According to r²SCAN+rVV10, BeGeN2 (Pmc2_1, orthorhombic) has a computed minimum direct energy gap of 3.91 eV. As measured, it has a band gap of 4.9 eV (powder, diffuse reflectance).